Computed values

1. tetragonal Al4CN2O (No. 121): PBEsol+D3(BJ) calculated band gap Eg 1.84 eV
2. MgO3Si orthopyroxene, +1.5% [010]/[001] shear strain: DSH calculated band gap Eg 8.79 eV [experiment: unstrained MgO3Si (enstatite, Pbca): band gap 8.8 eV (300 K, normal-incidence specular reflectance)]
3. beta-Li3O4Ta: HSE06 calculated band gap Eg 6.15 eV [experiment: smallest direct gap 4.85 eV (diffuse reflectance)]
4. tetragonal Al4InN2P3 (No. 119), in the unit cell of GaAl4N2P3: HSE06 (remark: doubtful) calculated band gap Eg 0.26 eV
5. triclinic C8H6BrN3O2 (No. 2), -2.4% (001) biaxial strain: rVV10 calculated band gap Eg 2.74 eV
6. monoclinic GeHf3N8Si2 (No. 8), at 10 GPa: DD-r2SCANH calculated band gap Eg 2.01 eV
7. tetragonal AgAuCo4Zr6 (No. 139), uniaxial strain ∥ [001]: +1%, transverse dimensions constant: HSE06 calculated band gap Eg 0.00 eV
8. Mn4Pd5 (I4/mmm), on the lattice of Mn4Co5: HSE03 calculated band gap Eg 0.00 eV
9. tetragonal BaPbTe2 (No. 123): TPSSh calculated band gap Eg 1.67 eV
10. orthorhombic HfO2Se2Zr (No. 25): GW (G0W0 from PBE) calculated band gap Eg 1.62 eV
11. trigonal AgCsF6Pt (No. 149): HSE06 calculated band gap Eg 4.11 eV
12. orthorhombic B2CSc (No. 51): r2SCAN calculated band gap Eg 0.00 eV